orthorhombic LaYO<sub>3</sub>; r2SCAN meta-GGA; ρ<sub>calc</sub> 6.00 g/cm3; ΔE vs. competing phases 16 meV/atom; energy of cohesion 7.07 eV atom⁻¹
PrMo6S8 (R-3); r2SCAN meta-GGA; formation energy per atom -1.08 eV atom⁻¹
K<sub>4</sub>Hg<sub>2</sub>PoSe (I4<sub>1</sub>/amd), neutral vacant Se site; r²SCAN+rVV10; net moment change per monovacancy (ΔM<sub>vac</sub>) 0.00 Bohr magnetons
KLuO2 (R-3m), (10-17) surface; r2SCAN meta-GGA; E<sub>surf</sub> 0.79 J m-2
BaV<sub>4</sub>O<sub>10</sub>(001) (C2/m); r2SCAN meta-GGA; E<sub>surf</sub> 0.29 J m-2
Rh<sub>2</sub>(SO<sub>4</sub>)<sub>3</sub> (R-3); HSE06 hybrid DFT; theoretical direct band gap 3.71 eV; theoretical E<sub>g</sub> (with SOC) 3.66 eV
ScZr<sub>3</sub>N<sub>4</sub> (Pm-3m), face: (5 1 1); r2SCAN meta-GGA; contribution of {511} to the surface area of the equilibrium crystal shape (ECS) 0.0 %
SrGe<sub>6</sub>N<sub>8</sub> (Imm2); r2SCAN meta-GGA; total magnetic moment per atom 0.00 μB per atom
Ni11RuP4 (P1), no spin; r2SCAN meta-GGA; ρ<sub>calc</sub> 8.29 g/cm3; energy of cohesion 4.85 eV atom⁻¹; total DOS at the Fermi energy 0.596 per eV per atom
BiSn<sub>5</sub>Se<sub>6</sub> (P2<sub>1</sub>/m); optB86b-vdW; volume 27.0 Å^3/atom
RaSi<sub>3</sub>O<sub>7</sub> (P2<sub>1</sub>); derived from the study of a defect (r²SCAN, against HSE06's band edges), and from the study of self-trapping (r²SCAN, with the carrier's self-interaction removed); hole-to-proton replacement energy -1.47 eV
NiO<sub>2</sub> (Pnnm); r2SCAN meta-GGA; formation energy per atom -0.79 eV atom⁻¹
SrLuMgGa<sub>2</sub>Se<sub>6</sub>F (P312); r²SCAN+U ΔSCF, scaled to measurement; estimated position of the lowest-energy 4f–5d absorption of trivalent cerium 2.46 eV
Ni4Ta2O9 (P-3c1); r²SCAN+U; bulk modulus K 192 GPa
Nb<sub>2</sub>O<sub>5</sub> (P2<sub>1</sub>2<sub>1</sub>2); r2SCAN meta-GGA; G 62 GPa; modulus of elasticity 163 GPa [measured: Nb2O5 (P2/m): shear modulus = 58.5 GPa (polycrystal, 295 K, sonic resonance); Nb2O5 (phase not stated): Young's modulus = 180 GPa (298 K)]
Ta<sub>4</sub>MnAl<sub>7</sub>(11-23) (R-3m); r2SCAN meta-GGA; E<sub>surf</sub> 2.09 J m-2
Y2AlSi (Amm2); r2SCAN meta-GGA; G 57 GPa; modulus of elasticity 138 GPa
Bi<sub>4</sub>Ta<sub>2</sub>O<sub>11</sub> (P-1); HSE06 hybrid DFT; theoretical band gap 4.10 eV
Ge<sub>3</sub>F<sub>8</sub>(101) (P2<sub>1</sub>/c); r²SCAN+rVV10; E<sub>vac</sub> − E<sub>VBM</sub> 7.68 eV
K<sub>2</sub>Hf<sub>4</sub>Sb<sub>4</sub>ON (P4/mmm); r2SCAN meta-GGA; bulk modulus K 41 GPa
SrCaW<sub>2</sub>O<sub>8</sub> (I-4); r2SCAN meta-GGA; ρ<sub>calc</sub> 6.23 g/cm3; ΔE vs. competing phases 8 meV/atom; energy of cohesion 6.42 eV atom⁻¹
Ba<sub>2</sub>Au<sub>2</sub>Bi (Immm); r²SCAN+rVV10; Wulff shape elongation 1.01; flatness of the equilibrium crystal shape 1.21; surface area fraction of the dominant form on the equilibrium crystal shape 36 %; area-averaged γ of the equilibrium crystal shape (ECS) 0.61 J m-2; 5 nm particle formation energy -0.720 eV atom⁻¹; Wulff shape sphericity Ψ 0.95
Mo4NiGe3 (I4/mcm), (101) surface, no spin; r2SCAN meta-GGA; work function 4.59 eV
V<sub>5</sub>Te<sub>4</sub> (C2/m); r²SCAN+rVV10; total magnetic moment per atom 0.00 μB per atom